Computed values

crystal & symmetry & system & theory & result & observed \\
\hline
ScMoSi & No. 62 & - & DFT-r2SCAN & B0 150 GPa & - \\
Sc3SiN2 & P63/mmc & (10-11) surface & DFT-r2SCAN & surface energy γ 1.6 J m-2 & - \\
RaMg2Sb2 & No. 164 & - & r²SCAN+rVV10 & ρ 5.15 g/cm3; signed distance to the hull of all other phases (positive above) -108 meV/atom; cohesive energy 3.08 eV/atom & - \\
ZrInSn & No. 63 & - & DFT-r2SCAN & cell volume per atom 23 A^3/atom & - \\
ScSbTe3 & No. 160 & - & DFT-HSE06 & theoretical band gap Eg 0.9 eV & - \\
Ca3GaN(100) & No. 221 & - & DFT-r2SCAN & surface energy γ 0.7 J m-2 & - \\
Pt2SeS & No. 115 & - & DFT-HSE06 & E_form -0.5 eV/atom & - \\
β-KSiH3 & - & - & r²SCAN+rVV10 & cell volume per atom 15 A^3/atom & volume = 16.26 Å³/atom (diffraction) \\
AgAlSeS & No. 9 & - & DFT-HSE06 & theoretical band gap Eg 2.7 eV & - \\
FeAl3Si2 & Pbcn & - & DFT-PBEsol & G-modulus 85 GPa; modulus of elasticity 207 GPa & - \\
1T-ZrSe2 & - & - & DFT-HSE06 & theoretical smallest direct gap 1.74 eV; theoretical band gap including spin-orbit coupling 0.61 eV & smallest direct gap = 1.61 eV, band gap = 1.2 eV \\
Sc4PdZn3(111) & No. 123 & - & DFT-r2SCAN & work function φ 3.7 eV & - \\